CaLaPd6Au4 (Immm) was studied in HSE06 hybrid DFT, where its volume per atom equals 19.4 Å3/atom. Within DFT (PBEsol), CsCl-type H4NF is found to have a volume per atom of 5.7 Å3/atom. As measured, H4NF (P63mc) has a volume of 10.17 Å³/atom (diffraction). Zr2S3Se (Pm) was studied in vdW-DF3-opt1, where its volume per atom equals 22.8 Å3/atom. Nb2NiAl3 (R-3m) was studied in PET-OMat-S (machine-learned potential), where its volume per atom equals 15.0 Å3/atom. Within HSE06 hybrid DFT, LiRuF6 (P312) (biaxial ε_∥ = +1%, (11-20) plane) is found to have a volume per atom of 12.5 Å3/atom. Within vdW-DF-cx, CuAl3 (P-3m1) is found to have a volume per atom of 14.8 Å3/atom. Within HSE06 hybrid DFT, TiCoPtGa (I-4m2) (P = 8 GPa) is found to have a volume per atom of 13.0 Å3/atom. Within r2SCAN+D4, magnesium hexafluorosilicate (MgSiF6) (Fm-3m) is found to have a volume per atom of 12.2 Å3/atom. Within HSEsol, PtNiCuAl3 (P4mm) is found to have a volume per atom of 12.9 Å3/atom. Within r2SCAN meta-GGA, AgCu2PS4 (Pmn21) is found to have a volume per atom of 18.5 Å3/atom. Within DFT-LDA, Zn2CdAl2Se6 (P1) is found to have a volume per atom of 24.1 Å3/atom. TaWAu8 (Cmmm) was studied in r2SCAN meta-GGA, where its volume per atom equals 17.2 Å3/atom.